First-principles data

1. VHfSSe3 in P3m1, #156: PBE+D3(BJ) density of states N(E) averaged over approximately EF ± 0.4 eV 0.435 states/eV per atom, spin polarization ratio near the Fermi energy 57.08 %, largest local magnetic moment (spin contribution) 1.152 μB
2. AlNb4Te8 in F-43m, #216, under biaxial strain of -3% in the (111) plane: optB88-vdW density of states N(E) averaged over approximately EF ± 0.4 eV 0.497 states/eV per atom, E_strain 7.488 meV per atom, mean in-plane stress (negative in compression) -2.885 GPa
3. MnP-type FeAs: PBE density of states N(E) averaged over approximately EF ± 0.4 eV 0.560 states/eV per atom, largest local magnetic moment (spin contribution) 0.935 μB [experiment: ordered moment = 0.5 μB (orthorhombic MnP-type, powder, for Fe, 12 K, neutron diffraction)]
4. Mo3Nb2HfN6 in P3m1, #156: PBE density of states N(E) averaged over approximately EF ± 0.4 eV 0.396 states/eV per atom
5. TaNb2WO8 in Cmm2: LDA density of states N(E) averaged over approximately EF ± 0.4 eV 0.421 states/eV per atom
6. V5B2Si T2 phase: LDA density of states N(E) averaged over approximately EF ± 0.4 eV 0.495 states/eV per atom
7. Ta3Ir2Co6Al in Cm, at 3 GPa: PBE density of states N(E) averaged over approximately EF ± 0.4 eV 1.098 states/eV per atom
8. AgInO in Cmme, #67: WC density of states N(E) averaged over approximately EF ± 0.4 eV 0.128 states/eV per atom
9. Mo5ZrN6 in C2/m, #12: r2SCAN density of states N(E) averaged over approximately EF ± 0.4 eV 0.369 states/eV per atom
10. ordered SbP1.25As0.75Ga in Cm, #8: PBE density of states N(E) averaged over approximately EF ± 0.4 eV 0.184 states/eV per atom
11. Al4N3Sb in P3m1, #156: PBE+D3(BJ) (remark: doubtful: the cells may differ in a second way, such as a distortion that only some of them made, so their differences needn't come from the stated change) density of states N(E) averaged over approximately EF ± 0.4 eV 0.111 states/eV per atom
12. Co4GeSi3 in P21, at 10 GPa: PBEsol density of states N(E) averaged over approximately EF ± 0.4 eV 0.354 states/eV per atom
13. Sn3Zr5Se in P63/mcm, #193: PBEsol density of states N(E) averaged over approximately EF ± 0.4 eV 0.473 states/eV per atom
14. NbO2 in C2/m, #12: LDA density of states N(E) averaged over approximately EF ± 0.4 eV 0.317 states/eV per atom
15. Ga2B4N5As in P3m1, #156, at a pressure of 1 GPa: PBE+D3 density of states N(E) averaged over approximately EF ± 0.4 eV 0.187 states/eV per atom
16. NiRu5 in P-3m1, #164: PBEsol density of states N(E) averaged over approximately EF ± 0.4 eV 0.964 states/eV per atom
17. MnZnSeTe in Pm, #6: PBEsol density of states N(E) averaged over approximately EF ± 0.4 eV 0.444 states/eV per atom, largest local magnetic moment (spin contribution) 3.949 μB
18. Ta9Co2S6 in P-62m, -1.5% biaxial strain in the (0001) plane: RPBE density of states N(E) averaged over approximately EF ± 0.4 eV 0.530 states/eV per atom
19. MnTe in Cmcm: PBEsol density of states N(E) averaged over approximately EF ± 0.4 eV 0.704 states/eV per atom, largest local magnetic moment (spin contribution) 3.404 μB [experiment: MnTe (hexagonal NiAs type, P63/mmc): ordered moment = 4.8 μB (for Mn, neutron diffraction)]
20. V2Al in P42/mnm, -3.6% biaxial strain in the (001) plane, other dimensions held: r2SCAN density of states N(E) averaged over approximately EF ± 0.4 eV 0.799 states/eV per atom, E_strain 48.81 meV per atom, mean in-plane stress (negative in compression) -17.19 GPa
21. AlTa3C2 in P63/mmc, #194, under biaxial strain of -1.2% in the (10-10) plane: PBE density of states N(E) averaged over approximately EF ± 0.4 eV 0.203 states/eV per atom, E_strain 5.650 meV per atom, mean in-plane stress (negative in compression) -5.817 GPa
22. Ir2Ag3LiO6 in C2/m, #12, -2% uniaxial strain parallel to [010]: PBEsol density of states N(E) averaged over approximately EF ± 0.4 eV 0.481 states/eV per atom, spin polarization ratio near the Fermi energy -39.28 %, largest local magnetic moment (spin contribution) 0.619 μB
23. ordered Si1.5Ge0.5C in Cm, #8, under biaxial strain of -2.4% in the (001) plane: r2SCAN (remark: doubtful) density of states N(E) averaged over approximately EF ± 0.4 eV 0.133 states/eV per atom
24. Ta2Mo2Co11Ni in Amm2, -2.25% biaxial strain in the (001) plane, other dimensions held: PBE density of states N(E) averaged over approximately EF ± 0.4 eV 0.868 states/eV per atom, spin polarization ratio near the Fermi energy -2.10 %, largest local magnetic moment (spin contribution) 0.128 μB